- PbSn₂Se₃ (P3̄m1, no. 164): vdW-DF2 (remark: without LO-TO splitting) highest-frequency Γ mode without LO–TO splitting 145 cm⁻¹
- C16H6F4N2O2 (P21/c), at 6 GPa: rVV10 (remark: without LO-TO splitting) highest-frequency Γ mode without LO–TO splitting 3305 cm⁻¹
- InSiP (R3m, no. 160): DFT-PBEsol (remark: without LO-TO splitting) highest-frequency Γ mode without LO–TO splitting 461 cm⁻¹
- Mg₆S₅Se (C2/m, no. 12): vdW-DF2 (remark: without LO-TO splitting) highest-frequency Γ mode without LO–TO splitting 343 cm⁻¹
- MnFe₂PtNi₂ (C2/m, no. 12): PET-OMat-S (machine-learned potential) (remark: without LO-TO splitting) highest-frequency Γ mode without LO–TO splitting 258 cm⁻¹
- CeYAg₄In₂ (P4/mmm, no. 123): MACE-MPA-0 (machine-learned potential) (remark: without LO-TO splitting) highest-frequency Γ mode without LO–TO splitting 143 cm⁻¹
- Ba₂MgZnN (P4/mmm, no. 123): SevenNet-l3i5 (machine-learned potential) (remark: without LO-TO splitting) highest-frequency Γ mode without LO–TO splitting 574 cm⁻¹
- Mn12Si5 (R32): PET-OMat-S (machine-learned potential) (remark: without LO-TO splitting) highest-frequency Γ mode without LO–TO splitting 434 cm⁻¹
- SrMnZnAs (P4/nmm, no. 129): MACE-MPA-0 (machine-learned potential) (remark: without LO-TO splitting) highest-frequency Γ mode without LO–TO splitting 274 cm⁻¹
- SiCl₂F₃I (Cmce, no. 64), at 2 GPa: HSE06+D3(BJ) (remark: without LO-TO splitting) highest-frequency Γ mode without LO–TO splitting 1040 cm⁻¹
- Pb₂NbN₃ (C2/c, no. 15): PET-MAD-S 1.6 (machine-learned potential) (remark: without LO-TO splitting) highest-frequency Γ mode without LO–TO splitting 931 cm⁻¹
- Ni₇Zn (Fm3̄m, no. 225): MACE-MPA-0 (machine-learned potential) (remark: without LO-TO splitting) highest-frequency Γ mode without LO–TO splitting 283 cm⁻¹
- Fe₂NiSn (P4/mmm, no. 123): HISS (remark: without LO-TO splitting) highest-frequency Γ mode without LO–TO splitting 248 cm⁻¹
- PbMoSe₄ (P1̄, no. 2): PET-OMat-S (machine-learned potential) (remark: doubtful: it relaxed to a cell whose proportions differ from the given one's by over 8%; without LO-TO splitting) highest-frequency Γ mode without LO–TO splitting 311 cm⁻¹
- TaV₂Mo₃ (I4/mmm, no. 139): PET-MAD-S 1.6 (machine-learned potential) (remark: without LO-TO splitting) highest-frequency Γ mode without LO–TO splitting 252 cm⁻¹
- W₃Mo₃Ni₂ (P4mm, no. 99): EAM (force field) (remark: without LO-TO splitting) highest-frequency Γ mode without LO–TO splitting 195 cm⁻¹
- Cd₂Zn₄Se₃Te₃ (P3m1, no. 156): Stillinger-Weber (force field) (remark: without LO-TO splitting) highest-frequency Γ mode without LO–TO splitting 310 cm⁻¹
- La₂Ag₃Al (Fmmm, no. 69): PET-OMat-S (machine-learned potential) (remark: without LO-TO splitting) highest-frequency Γ mode without LO–TO splitting 244 cm⁻¹
- Ge3ZnS3Se (R3m): PET-OMat-S (machine-learned potential) (remark: doubtful: it relaxed to a cell whose proportions differ from the given one's by over 8%; without LO-TO splitting) highest-frequency Γ mode without LO–TO splitting 301 cm⁻¹
- TaZn₃ (I4/mmm, no. 139): DFT-r2SCAN (remark: without LO-TO splitting) highest-frequency Γ mode without LO–TO splitting 216 cm⁻¹
- C₁₀H₄Br₄N₂ (Cc, no. 9): rVV10 (remark: without LO-TO splitting) highest-frequency Γ mode without LO–TO splitting 3127 cm⁻¹
- Sr₂PdAuIn₄ (Amm2, no. 38): MACE-MPA-0 (machine-learned potential) (remark: without LO-TO splitting) highest-frequency Γ mode without LO–TO splitting 126 cm⁻¹
- Sc2Hf2CoIrCu2 (P-4m2): PET-OMat-S (machine-learned potential) (remark: without LO-TO splitting) highest-frequency Γ mode without LO–TO splitting 245 cm⁻¹
- FeCoPtPd (Pmmm, no. 47): DFT-PBEsol (remark: without LO-TO splitting) highest-frequency Γ mode without LO–TO splitting 231 cm⁻¹
- C₁₄H₁₀ (P2₁, no. 4): r2SCAN+D3(BJ) (remark: without LO-TO splitting) highest-frequency Γ mode without LO–TO splitting 3213 cm⁻¹ [experimental value: highest zone-centre phonon 3088 cm⁻¹ (295 K, Raman scattering)]
- CsRb₂ReO₄ (I4̄2m, no. 121): DFT-PBEsol (remark: without LO-TO splitting) highest-frequency Γ mode without LO–TO splitting 847 cm⁻¹
- Mn₃As₂O₈ (P1̄, no. 2): DFT-PBEsol (remark: not the ground state; without LO-TO splitting) highest-frequency Γ mode without LO–TO splitting 782 cm⁻¹
- Na₂Li₂TaO₄ (C2/m, no. 12): PET-OMat-S (machine-learned potential) (remark: without LO-TO splitting) highest-frequency Γ mode without LO–TO splitting 662 cm⁻¹
- Al6P4SbAs (C222): DFT-PBEsol (remark: without LO-TO splitting) highest-frequency Γ mode without LO–TO splitting 423 cm⁻¹
- AuAg₂Bi₄ (C2/m, no. 12): PET-OMAD-S (machine-learned potential) (remark: without LO-TO splitting) highest-frequency Γ mode without LO–TO splitting 122 cm⁻¹
- CoCu₄Al₂ (I4mm, no. 107): EAM (force field) (remark: without LO-TO splitting) highest-frequency Γ mode without LO–TO splitting 287 cm⁻¹
- MgCdSn₄O₆ (Pm, no. 6): MACE-MPA-0+D3(BJ) (machine-learned potential) (remark: without LO-TO splitting) highest-frequency Γ mode without LO–TO splitting 547 cm⁻¹